Hf12Ta2CdGa4C8Bi4 (P2/m) by r2SCAN+rVV10 → volume 18 Å³/atom
NaN4 (I41/amd) by r2SCAN+rVV10 → volume 14 Å³/atom
ZnFe2(SeO4)4 (P-1) by r2SCAN+U → volume 16 Å³/atom
LiCaZnSiC6 (P3m1) by DFT (r2SCAN) → volume 13 Å³/atom
Zr2Co2Ga3Al7 (Cmm2) by DFT (r2SCAN) → volume 16 Å³/atom
K8Mg7InOF23 (P4mm) by r2SCAN+rVV10 → volume 13 Å³/atom
LiPa2TaO8 (P2) by DFT (r2SCAN) → volume 12 Å³/atom
SrCa16Cu31O63F (P1) by r2SCAN+U → volume 11 Å³/atom
Nb7In2C6 (P-3m1) by DFT (r2SCAN) → volume 13 Å³/atom
Cs2PaO3 (Cmcm) by r2SCAN+rVV10 → volume 24 Å³/atom
Ni2Au3Zn2Ga (P4/mmm) by DFT (r2SCAN) → volume 14 Å³/atom
Pt2PbSb (Pmmn) by DFT (PBEsol) → volume 21 Å³/atom
HfP2S6 (R3) by r2SCAN+rVV10 → volume 23 Å³/atom
LSO (LSO) by DFT (r2SCAN) → volume 13 Å³/atom; vs experiment: volume = 12.84 Å³/atom (293 K, diffraction)
BaMg2Pt3 (P6/mmm) by DFT (r2SCAN) → volume 20 Å³/atom
Zr3Al2N2 (R-3m) by DFT (r2SCAN) → volume 16 Å³/atom
Rh2FeAl (Fm-3m) by DFT (r2SCAN) → volume 13 Å³/atom
ordered NiGe0.125Si0.875 (P-1) by DFT (r2SCAN) → volume 12 Å³/atom
CdZnSn2N4 (Pc) by r2SCAN+rVV10 → volume 14 Å³/atom
bixbyite Al2O3 (Ia-3) by BEEF-vdW → volume 9 Å³/atom; vs experiment: Al2O3 (R-3c): volume = 8.50 Å³/atom (diffraction)
IrSn2Sb (Cmce) by DFT (r2SCAN) → volume 22 Å³/atom
K2Li4Au3 (I4/mmm) by DFT (r2SCAN) → volume 24 Å³/atom
Co5Ge (C2/m) by DFT (r2SCAN) → volume 11 Å³/atom
MgCo8Al7 (Pm-3m) by revTPSS → volume 11 Å³/atom
NaCaReO5 (P4/nmm) by DFT (r2SCAN) → volume 16 Å³/atom
Y7Cu16Sc8BTe32 (Cm) by HSEsol → volume 26 Å³/atom
BaThCuZnSi2 (P2_1/m) by DFT (r2SCAN) → volume 23 Å³/atom
BeGa2Se4 (I-4) by r2SCAN+rVV10 → volume 22 Å³/atom
Cu2WO4 (P2/c) by DFT (r2SCAN) → volume 13 Å³/atom; vs experiment: Cu2WO4 (P1): volume = 12.58 Å³/atom (diffraction)
MgZnZrSiN4 (Pc) by DFT (r2SCAN) → volume 12 Å³/atom
HgSn12Se24 (R-3) by r2SCAN+rVV10 → volume 27 Å³/atom
ordered Sn0.5Ge0.5F3 (P1) by r2SCAN+rVV10 → volume 13 Å³/atom